Zn2SrP2 in P-3m1, +3% shear strain between [11-20] and [0001]
functional: PET-MAD-S 1.6 (machine-learned potential)
strain energy: 2.363 meV atom⁻¹
τ: 1.194 GPa

SnSi2Ge3 in Cc
functional: LAK
mean atomic volume: 25 Å3/atom

GaGdO3 in C2/m
functional: SevenNet-l3i5 (machine-learned potential)
formation energy per atom: -2.7 eV atom⁻¹

La2FeAlO6 in I4/m, +3% biaxial strain in the (110) plane
functional: DFT-PBE
remark: doubtful: the cells may be in different spin or electronic states, so their differences needn't come from the stated change
density: 6.296 g/cm3
⟨d_NN⟩: 2.053 Å
shortest Fe nearest-neighbour distance: 2.005 Å
first-shell Fe bond distance (max.): 2.077 Å
strain along the (110) plane normal: -0.719 %

HfSiO4 in F-43m
functional: PBE+rVV10L
remark: doubtful
m_h* (harmonic average over directions): 1.957 m_e

SnTi2Ca3O9 in P4/mmm
functional: PBE0
computed lowest direct band-gap energy E_dir: 4.638 eV

VTa3S7Se in P3m1
functional: PBE+D3(BJ)
mean atomic volume: 18 Å3/atom

tetragonal ZrO2, +2.4% biaxial strain in the (001) plane
functional: optB88-vdW
remark: without LO-TO splitting
top zone-centre optical mode: 613 1/cm
experiment: unstrained ZrO2 (tetragonal, P42/nmc): highest zone-centre phonon = 648 cm⁻¹ (powder, Raman spectroscopy)

ordered Hf0.6Zr0.4S2, 2D sheet
functional: DFT-PBEsol
CBM depth below vacuum: 5.3 eV

NbMo in Cmmm, +3% biaxial strain in the (100) plane
functional: DFT-r2SCAN
mean atomic volume: 17 Å3/atom

ordered MoTe1.5S0.5, 2D sheet
functional: rSCAN
remark: doubtful
CBM depth below vacuum: 3.7 eV

ScLaK2Te4 in C2/m
functional: vdW-DF-cx
remark: doubtful: it includes the strain energy of another functional's geometry
formation energy per atom: -1.4 eV atom⁻¹

Cs2Cd2Sb2SeS5 in Cm
functional: DFT (LDA)
mean atomic volume: 28 Å3/atom

SnTiS2Se2 in P2/m, -1% biaxial strain in the (100) plane
functional: optB88-vdW
electronic DOS in a window of about ±0.2 eV centered on the Fermi energy: 0.273 states/eV per atom
strain energy: 1.822 meV atom⁻¹
mean in-plane stress (negative in compression): -1.252 GPa

MgGeN2 in R3m
functional: DFT-PBE
lattice parameter a: 3.235 Å
c lattice constant: 16.34 Å
density: 4.202 g/cm3
⟨d_NN⟩: 1.899 Å
experiment: MgGeN2 (Pna21): density = 4.41 g/cm³ (X-ray density, X-ray powder diffraction)

Mo2SeTe3 in P-6m2
functional: DFT-r2SCAN
computed E_g: 0.4 eV

AuPd2 in Immm, +2.25% shear strain between [100] and [010]
functional: DFT-PBEsol
electronic DOS in a window of about ±0.2 eV centered on the Fermi energy: 1.322 states/eV per atom
strain energy: 1.934 meV atom⁻¹
τ: 1.795 GPa

HfTi3O8 in C2/m, +1.6% uniaxial strain along [001], other dimensions held
functional: DFT-PBE
m_h* (harmonic average over directions): 3.702 m_e
strain energy: 2.293 meV atom⁻¹
σ_uniaxial (tensile > 0): 4.070 GPa

In3Ga5N8 in Pm
functional: DFT-PBEsol
mean atomic volume: 13 Å3/atom

β-quartz GeO2 in P6222
functional: r2SCAN+rVV10
effective mass of electrons: 0.40 m_e

WTaN2 in P3m1, -2% uniaxial strain along [0001]
functional: DFT-r2SCAN
mean atomic volume: 12 Å3/atom

t-Te
functional: r2SCAN+D3(BJ)
frequency of the lowest Γ-point optical mode (negative values denote imaginary frequencies): 88.29 1/cm

AgSbO2 in P4mm
functional: SevenNet-l3i5+D3(BJ) (machine-learned potential)
mean atomic volume: 14 Å3/atom

PbSiSb2 in R3m
functional: PET-OMat-S (machine-learned potential)
frequency of the lowest Γ-point optical mode (negative values denote imaginary frequencies): 19.85 1/cm